DFT results

Compound, Symmetry, System, Method, Remark, Result, measured
CuSiO3, Pmma, "B substituting for Cu, 1 in 8", rVV10, not the ground state, substitution energy -0.4 eV, -
V2Pd8As, P-1, "Au substituting for Pd (next to 1 As), 1 in 24", r²SCAN, -, "near-Fermi-level density of states (DOS, window half-width ≈ 0.4 eV) 0.717 states/eV per atom", -
Rh2Sn, "Pnma, no. 62", -, GGA-PBEsol, -, volume per atom 15 Å³ per atom, volume 15.94 Å³/atom (diffraction)
Ba3Sr, Cmcm, "neutral Ba vacancy (next to 8 Ba), 32-atom cell, Sr-rich", HSE, doubtful: it includes the strain energy of another functional's geometry, energy of formation 0.9 eV, -
FeLiN, "Pmn21, no. 31", "(100) face, 5.7 Å thick film", DFT-LDA, doubtful: it includes the strain energy of another functional's geometry, surface energy σ 2.3 J m-2, -
As3B2GaInSb, "P1, no. 1", -, OFR2, -, optical reflectance for 589 nm light 40.71 %; index of refraction n for 589 nm light 4.337; extinction coefficient κ (λ = 589 nm) 0.881; index of refraction n for 193 nm light 1.161; extinction coefficient κ (λ = 193 nm) 2.640, -
AgScSe2, "R3m, no. 160", "substitutional S impurity at the Se site (S_Se) (6-fold site), substitution level 1/14", HSE, -, calculated width of the largest electronic gap close to E_F 1.791 eV; calculated energy gap between occupied and unoccupied states 1.791 eV, -
Ag3Li2Lu, "P-3m1, no. 164", -, SOGGA, doubtful: the cell and its end members may not have kept one structure, ΔH_mix relative to LuAg5 (C2/m) and LuLi5 (C2/m) -111.9 meV per atom, -
TlSe-type InTe2Tl, "I4/mcm, no. 140", "(101) face, 10.8 Å thick film", HSE, -, valence band maximum below the vacuum level 5.0 eV, -
BrPoSc, "Pmmn, no. 59", "2D sheet, layer number N = 1", HSE06+D3, -, EA 4.1 eV, -
CaGeNi, "P4/nmm, no. 129", "(100) face, 6.2 Å thick film", GGA-PBEsol, -, calculated VBM–CBM gap 0.0 eV, -
La2Rh2Zn, C2/c, "(001) surface, 7.7 Å film", GGA-PBEsol, -, "near-Fermi-level density of states (DOS, window half-width ≈ 0.2 eV) 0.576 states/eV per atom", -
LaIrSbO6, P312, -, r²SCAN, -, "near-Fermi-level density of states (DOS, window half-width ≈ 0.4 eV) 0.396 states/eV per atom; spin polarization around the Fermi energy -70.52 %; largest local magnetic moment (spin contribution) 0.539 μB", -
Ba2NaNi3O6, "Fmmm, no. 69", "neutral Na self-interstitial (Na_i), supercell size: 24 atoms", AM05+U, -, calculated width of the largest electronic gap close to E_F 1.189 eV; calculated energy gap between occupied and unoccupied states 0.620 eV, -
CrIr5, Amm2, "(110) surface, 6.9 Å film", GGA-PBEsol, -, "near-Fermi-level density of states (DOS, window half-width ≈ 0.2 eV) 1.130 states/eV per atom; spin polarization around the Fermi energy -0.25 %; largest local magnetic moment (spin contribution) 1.796 μB", -
ScMoC2, -, "(11-20) film, about 8 Å thick (on the ordered crystal's own axes)", HISS, -, calculated VBM–CBM gap 0.0 eV, -
Fe3Ga, -, "(10-10) slab, thickness ≈ 13 Å", r²SCAN, -, "near-Fermi-level density of states (DOS, window half-width ≈ 0.2 eV) 0.629 states/eV per atom; spin polarization around the Fermi energy -46.84 %; largest local magnetic moment (spin contribution) 2.930 μB", -
BaSrPt2Sn6, Amm2, -, GGA-PBEsol, -, heat of formation -0.7 eV per atom, -
In3Ga2As4Sb, Cm, -, r²SCAN, -, volume per atom 27 Å³ per atom, -
delta-AuSn, "P63/mmc, no. 194", "substitutional Pt impurity at the Au site (Pt_Au), substitution level 1/16", SG4, -, "near-Fermi-level density of states (DOS, window half-width ≈ 0.4 eV) 0.345 states/eV per atom", -
Ca4Zn3Cd, Fmmm, -, WC, -, "near-Fermi-level density of states (DOS, window half-width ≈ 0.4 eV) 0.653 states/eV per atom", -
Ti4Ni2P3, Amm2, "(010) surface, 21.4 Å film", r²SCAN, doubtful: the smearing may have much effect on the result, vacuum work function 3.6 eV, -
ordered Hf0.5Ti0.5Se1.5Te0.5, "P3m1, no. 156", "substitutional Bi impurity at the Te site (Bi_Te), substitution level 1/4", HSE06+D3(BJ), doubtful: it includes the strain energy of another functional's geometry, substitution energy 1.4 eV, -
HgZn2S3, R3m, "(11-20) surface, 7.8 Å film", HSE, -, EA 3.9 eV, -
BiI3Zn3, "Pm, no. 6", -, TPSSh, -, calculated VBM–CBM gap 1.1 eV, -
Fe2RbTe3, "Cmcm, no. 63", "neutral Te-on-Fe antisite (Te_Fe), supercell size: 24 atoms", PBEsol+DMFT, -, max. long-lived d moment (PM state) 2.353 μB; instantaneous d-shell moment (maximum over sites) 2.639 μB, -
InN7Sc6, "R-3, no. 148", "neutral O interstitial (O_i), supercell size: 28 atoms", evGW0@r2SCAN, -, calculated width of the largest electronic gap close to E_F 2.230 eV; calculated energy gap between occupied and unoccupied states 2.230 eV, -
ordered Ta0.5Nb0.5W0.5Mo0.5, "P4mm, no. 99", -, GGA-PBEsol, -, Θ_D (elastic) 327.8 K, -
La6PtSe5, C2/m, "(010) surface, 19.1 Å film", GGA-PBEsol, -, calculated VBM–CBM gap 0.0 eV, -
double perovskite FeMoO6Sr2, "I4/m, no. 87", -, r²SCAN, -, "near-Fermi-level density of states (DOS, window half-width ≈ 0.4 eV) 0.175 states/eV per atom; spin polarization around the Fermi energy -99.01 %; largest local magnetic moment (spin contribution) 3.855 μB", -
K2Se4TlV, "I-42m, no. 121", "(100) face, 7.8 Å thick film", HSE12, -, calculated E_g (direct) 2.734 eV, -
Ag2Cl6Te, "R-3, no. 148", -, PET-MAD-S 1.6+D3(BJ) (machine-learned potential), -, volume per atom 25 Å³ per atom, -